DFT results

At the DFT (PBEsol) level, Fe2GeSi (No. 187) (+1% isotropic strain within the (0001) plane) shows an a-axis lattice constant of 4.917 Å, a c-axis lattice parameter of 7.626 Å, a mass density of 6.627 g/cc, an average nearest-neighbor distance of 2.377 Å, a d_min(Ge–first shell) of 2.403 Å and a distance from Ge to its farthest first-shell neighbor of 2.459 Å.
According to PET-OMat-S (machine-learned potential), CaMn3Te4 (No. 164) (remark: not the ground state) has a VRH shear modulus G of 20.51 GPa, a Young's modulus E in the Hill approximation of 51.99 GPa, a second-order elastic constant C11 of 69.19 GPa, a second-order elastic constant C12 of 28.06 GPa, a second-order elastic constant C13 of 22.98 GPa and a second-order elastic constant C33 of 53.03 GPa.
At the DFT (PBEsol) level, HfO8TiZr2 (No. 6) (+1.2% uniaxial deformation along [100]) shows an a-axis lattice constant of 6.421 Å, a b-axis length of 3.949 Å, a c-axis lattice parameter of 9.344 Å, a mass density of 3.761 g/cc, an average nearest-neighbor distance of 1.935 Å and a d_min(Zr–first shell) of 1.941 Å.
According to DFT (r2SCAN), MnFe2Pd4Ni5 (Pmm2) (+2% biaxial strain in the (001) plane, other dimensions held) has a theoretical bandgap energy of 0.0 eV.
According to DFT (PBEsol), In2PSb (No. 8) (-1.5% isotropic strain within the (001) plane) has a near-Fermi-level density of states (DOS, window half-width ≈ 0.2 eV) of 0.400 states/eV per atom.
According to PET-OMat-S (machine-learned potential), AgIr (No. 187) has a volume per atom of 16 Å³/atom.
As measured, ScN (Fm-3m) has an electronic permittivity of 8.3 (film, spectroscopic ellipsometry) and a refractive index of 2.46. According to DFT (PBEsol), layered hexagonal scandium nitride (remark: doubtful) has a mean electronic dielectric constant ε_∞ of 8.226 and a direction-averaged n(0) of 2.868.
At the DFT (LDA) level, CoCuSn2 (No. 187) (-3% uniaxial deformation along [11-20]) shows a near-Fermi-level density of states (DOS, window half-width ≈ 0.2 eV) of 0.770 states/eV per atom, an elastic strain energy of 4.426 meV atom⁻¹ and a uniaxial normal stress (compression negative) of -2.546 GPa.
At the DFT (PBE) level, GeSnTe2 (No. 123) shows a volume per atom of 31 Å³/atom.
Experiment gives Pd2Si (P-62m) a formation enthalpy of -240 kJ/mol (298 K). At the BLYP level, palladium silicide (No. 225) shows a formation enthalpy of -0.5 eV per atom.
At the DFT (PBE) level, Mn6PdRu (No. 187) shows a near-Fermi-level density of states (DOS, window half-width ≈ 0.2 eV) of 1.092 states/eV per atom.
At the LAK level, ZrTiSi2 (Pmc21) shows a near-Fermi-level density of states (DOS, window half-width ≈ 0.2 eV) of 0.255 states/eV per atom.